At the r²SCAN level, the (010) surface of Fe5Sn (C2/m) (8.2 Å film) shows a total magnetic moment per atom of 2.30 Bohr magnetons per atom.

According to HSE06, SRO (Imma) has a total magnetic moment per atom of 0.40 Bohr magnetons per atom. In experiments on SrRuO3 (orthorhombic perovskite, Pnma), the saturation moment per atom is 0.32 μB (single crystal, magnetization).